Computed values

Within DFT (r2SCAN), Y3IrO6 in R-3 is found to have a density ρ of 6.83 g cm⁻³, a decomposition energy (negative if stable) of 78 meV per atom and a crystal binding energy relative to isolated atoms of 6.70 eV/atom.

Within r²SCAN+rVV10, CdRuSc2 in Fm-3m, cubic is found to have a magnetic moment per atom of 0.00 μB per atom.

Within hybrid DFT (HSE06), ordered Cs0.25Na1.75S5 in C2/c, monoclinic is found to have a magnetic moment per atom of 0.00 μB per atom.

Within DFT (r2SCAN), C5Mn12Ti12 in F-43m, cubic is found to have a volume per atom of 13.3 Å³/atom.

Within DFT (r2SCAN), F6MgSi in R-3, rhombohedral is found to have a shear elastic modulus of 45 GPa and a Young's modulus of 92 GPa.

Within DFT (r2SCAN), Ca3MoO5 in P-1, triclinic is found to have a volume per atom of 13.1 Å³/atom.

GaO10V4 in C2/m, monoclinic was studied in DFT (r2SCAN) (remark: the magnetic order is undecided), where its highest magnetic moment on any atom equals 0.23 Bohr magnetons, its magnetization equals 0.00 T, its modulus of the electron spin polarization P(E_F) equals 0.00 % and its magnetic energy difference ΔE = E_other − E_FM (lowest-energy other order) equals -1 meV per magnetic atom.

Co4Na5O9 in C2/m, monoclinic was studied in r²SCAN+U, where its density ρ equals 4.76 g cm⁻³ and its decomposition energy (negative if stable) equals 28 meV per atom.

NiSe in P4/nmm, tetragonal was studied in r²SCAN+rVV10, where its volume per atom equals 17.8 Å³/atom. Measurements on NiSe (P63/mmc) find a volume of 15.51 Å³/atom (diffraction).

MnCrO4 in Cmmm was studied in r²SCAN+U, where its density ρ equals 5.02 g cm⁻³ and its DOS at the Fermi level equals 0.314 per eV per atom.

B4O7Sr in C2, monoclinic was studied in hybrid DFT (HSE06), where its calculated minimum direct energy gap equals 9.48 eV, its density ρ equals 3.98 g cm⁻³ and its decomposition energy (negative if stable) equals 8 meV per atom. As measured, B4O7Sr (Pmn21) has a density of 4 g/cm³.

CoCrP3PdSr in Cmc2_1, orthorhombic was studied in DFT (r2SCAN), where its heat of formation equals -0.63 eV/atom.

C2NaO6Y in Pmc2_1, orthorhombic was studied in hybrid DFT (HSE06), where its calculated minimum direct energy gap equals 5.82 eV, its density ρ equals 3.34 g cm⁻³ and its decomposition energy (negative if stable) equals 23 meV per atom.

Within DFT (r2SCAN), Sb4Sr5V in P1, triclinic is found to have a magnetic moment per atom of 0.02 μB per atom.

Within DFT (r2SCAN), Be2FeMo2 in P4/mbm, tetragonal is found to have an incompressibility of 209 GPa.

GePt4 in I4/mmm, tetragonal was studied in DFT (r2SCAN), where its volume per atom equals 16.1 Å³/atom.